Computed values

In experiments on unstrained InGaO3 (β-Ga2O3 type, C2/m), the band gap is 3.3 eV (approximate). According to PBEsol+D3, hexagonal InGaO3 (space group P63/mmc) (+2.25% shear strain between [1-100] and [0001]) has a theoretical minimum vertical band gap of 1.705 eV.
At the SevenNet-l3i5 (machine-learned potential) level, NbCoCu4 (space group F-43m) (+3% biaxial strain in the (001) plane, other dimensions held) shows a ΔE vs. the undeformed cell of 29.14 meV per atom and a ⟨σ∥⟩ (tension positive) of 10.88 GPa.
As measured, ZnSnO3 (R-3) has a band gap of 3.7 eV (powder, optical absorption). At the GAM level, zinc metastannate (ZnSnO3) (space group I4/mcm) shows a theoretical band-gap energy of 0.53 eV.
According to PBEsol, Ni5AuCu4Bi2 (space group Cm) has a theoretical band-gap energy of 0.00 eV.
At the r2SCAN+rVV10 level, HfTiCr4 (space group Pmma) (-4.5% uniaxial strain along [100]) shows a density of states within about 0.4 eV of the Fermi energy of 0.631 states/eV per atom, a ΔE vs. the undeformed cell of 18.33 meV per atom and a stress along the uniaxial loading direction (positive for tension) of -9.250 GPa.
At the PBEsol level, ZrTi2MoN4 (space group R3m) (-1.5% biaxial strain in the (0001) plane) shows a ΔE vs. the undeformed cell of 6.536 meV per atom and a ⟨σ∥⟩ (tension positive) of -6.783 GPa.
At the SevenNet-0 (machine-learned potential) level, NbSTe (space group F-43m) shows a volume of 24.9 Å3/atom.
According to PBEsol, Hf2FeIr2NiAl2 (space group P-4m2) has a Debye temperature derived from elastic moduli of 315.3 K.
According to r2SCAN, Ag4Zn2Sn2SOTe6 (space group Cm) has a formation energy from the elements of -0.33 eV per atom.
According to HISS, Pt2Cu2Mn (space group R-3m) (remark: not the ground state) has a net spin moment of 0.92 μB/atom.
At the r2SCAN level, Mg2Zr2Mn (space group I4/mmm) (-1% uniaxial strain along [110]) shows a volume of 20.3 Å3/atom.
At the PBEsol level, scheelite-type samarium(III) arsenate (+0.8% biaxial strain in the (001) plane) shows a unit-cell parameter a of 5.122 Å, a lattice constant c of 11.22 Å, a mass density of 6.529 g/cm^3, an average distance from each atom to its closest neighbor of 1.829 Å, a shortest O nearest-neighbour distance of 1.712 Å and a longest O bond length in the first coordination shell of 1.712 Å.
At the MACE-MPA-0 (machine-learned potential) level, Pu2O2Te (space group P-3m1) shows a bulk modulus K of 91 GPa.
At the SOGGA level, Na3PuO4 (space group Fmmm) (+1.2% biaxial strain in the (001) plane) (remark: doubtful) shows a theoretical band-gap energy of 0.00 eV.
At the GAM level, MgPbP2 (space group I-42d) shows a theoretical minimum vertical band gap of 0.657 eV.
At the HSE06+D3 level, C6H6In2Br2Se4 (space group P-1) (at 1 GPa) shows a theoretical minimum vertical band gap of 3.937 eV.
According to r2SCAN+D3(BJ), C4H8N10S8 (space group P-1) has a wavenumber of the lowest-lying optical phonon at the Brillouin zone centre (negative if imaginary) of 39.92 1/cm.
According to r2SCAN, PtCoNiSi6 (space group Imm2) has a volume of 13.7 Å3/atom.
According to HSE06, K4CdAs2 (space group R-3m) has a theoretical band-gap energy of 1.20 eV.
According to PET-OMAD-S (machine-learned potential), discandium carbide (Sc2C) (space group P-3m1) (at 16 GPa) has a volume of 14.8 Å3/atom.
At the HSE12s level, Ti2Ru7 (space group Fmmm) (+0.5% uniaxial strain along [001]) shows a volume of 14.2 Å3/atom.
According to r2SCAN, AlAsO4 (space group C2221) (-3% biaxial strain in the (001) plane, other dimensions held) has an average electron effective mass of 0.52 mₑ.
At the r2SCAN+SOC level, Ca4Zn2Al (space group R-3m) (remark: doubtful: it includes the strain energy of another functional's geometry) shows a formation energy from the elements of -0.16 eV per atom.
According to LDA, Sb2STe2 (space group Cm) (at 4.5 GPa) has a volume of 25.3 Å3/atom.